Simulation summary

* HgO4Tc in #148: r2SCAN meta-GGA calculated VBM–CBM gap 3.0 eV
* SSe3SnTl4 in #9: HSE06 hybrid DFT calculated VBM–CBM gap 1.7 eV
* ErO8RbS2 in #155: HSE06 hybrid DFT (remark: 4f levels left out) calculated VBM–CBM gap 7.7 eV
* ordered TlBr0.25Cl0.75 in #47: HSE06 hybrid DFT calculated VBM–CBM gap 2.5 eV
* As3RbZn4 in #166: r2SCAN meta-GGA calculated VBM–CBM gap 0.3 eV; vs experiment: As3RbZn4 (P4/mmm): band gap 0.58 eV (polycrystal, Arrhenius fit of intrinsic resistivity above 595 K)
* tetragonal barium molybdate: r²SCANh calculated VBM–CBM gap 5.4 eV; vs experiment: optical gap 4.3 eV (scheelite, powder, solid-state synthesis at 900 C, crystallite size 154 nm, UV-Vis absorption)
* F6InIr in #148: HSE06 hybrid DFT calculated VBM–CBM gap 3.8 eV
* tantalum dihydride (TaH2) in #225: r2SCAN meta-GGA calculated VBM–CBM gap 0.0 eV